Calculated properties

When NiTa2 (I4/mcm) is measured, the volume is 15.69 Å³/atom (diffraction). AM05 predicts that NiTa2 (I4/mmm, no. 139) has a volume of 15 Å³ per atom.